| formula | symmetry | system | functional | remark | mean atomic volume [Å3/atom] | experimental value |
|---|---|---|---|---|---|---|
| Li2InAlSe4 | I-4 | - | PET-OMAD-S+D3(BJ) (machine-learned potential) | - | 23.2 | - |
| Au2Ag | Immm | - | PET-OMAD-S (machine-learned potential) | - | 16.8 | - |
| AgAlSiO4 | I-4 | - | r2SCAN+rVV10 | - | 13.2 | - |
| AgHg2AlS4 | I-42m | - | vdW-DF3-opt1 | - | 23.3 | - |
| SrLaAsS | R3m | - | DFT-r2SCAN | - | 29.1 | - |
| BaTaP2 | R-3m | - | vdW-DF-C09 | - | 21.9 | - |
| In2SnPb | I-4m2 | +1% uniaxial strain along [010] | DFT (LDA) | - | 26.3 | - |
| InAl2N3 | P-3m1 | - | PET-MAD-S 1.6 (machine-learned potential) | - | 9.7 | - |
| ZnC4H4SeS3 | P1 | pressurized to 2 GPa | DFT-PBEsol | - | 15.2 | - |
| Fe2InGe | Fm-3m | - | DFT-PBEsol | not the ground state | 13.7 | - |
| LaCuP2 | I-4m2 | - | DFT-PBEsol | - | 18.6 | - |
| Ti4C3O | Cmmm | - | vdW-DF | - | 10.5 | - |
| SrAgAsO4 | Cmcm | - | Hartree-Fock | - | 16.0 | - |
| MgZnAl | Cmcm | - | PET-OMAD-S (machine-learned potential) | - | 17.7 | - |
| calcite-type MgCO3 | - | under uniaxial strain of -4.5% in the [1-100] direction | DFT-PBEsol | - | 9.1 | unstrained MgCO3 (R-3c): volume = 9.30 Å³/atom (diffraction) |
| In2PBi | P3m1 | - | DFT-PBEsol | - | 31.2 | - |
| YScSbAsO8 | I-4m2 | - | DFT-r2SCAN | - | 13.0 | - |
| Sc2PBi | P6_3/mmc | pressurized to 1.5 GPa | HISS | - | 22.1 | - |
| NaRbK2OI2 | I4mm | - | DFT-HSE06 | - | 35.1 | - |
| AgGaTe2 | R3m | - | PET-OMat-S (machine-learned potential) | - | 32.4 | AgGaTe2 (I-42d): volume = 29.51 Å³/atom (diffraction) |
| MgHg4STe4 | I-4m2 | - | DFT-PBEsol | - | 32.3 | - |
| MgYCu2Ga2 | P-3m1 | - | DFT-HSE06 | - | 17.7 | - |
| HfAlC2 | P4/mmm | - | DFT-r2SCAN | - | 11.4 | - |
| SrCaAuP | F-43m | - | DFT (LDA) | - | 22.7 | - |
| orthorhombic tridymite (SiO2) | C2221 | at 1.5 GPa | r2SCAN-L | - | 13.7 | SiO2 (C2221) at ambient pressure: volume = 15.08 Å³/atom (diffraction) |
| Zn4HgSTe4 | R3m | - | DFT (LDA) | - | 26.8 | - |
| RbKI2O6 | Pm | - | DFT-PBEsol | - | 17.5 | - |
| Ti4NiPd | P4/mmm | - | PET-OMat-S (machine-learned potential) | - | 15.4 | - |
| CuAu-ordered CuAlS2 | - | pressurized to 3 GPa | DFT-PBEsol | - | 17.5 | CuAlS2 (I-42d) at ambient pressure: volume = 18.38 Å³/atom (diffraction) |
| CsY2TlSe4 | P-6m2 | under uniaxial strain of -1% in the [0001] direction | PET-MAD-S 1.6 (machine-learned potential) | - | 30.7 | - |
| ScInF4 | C2/c | - | DFT-PBEsol | - | 16.1 | - |
| PbSc2RuO6 | R3 | under biaxial strain of -1% in the (0001) plane | SevenNet-l3i5 (machine-learned potential) | - | 12.9 | - |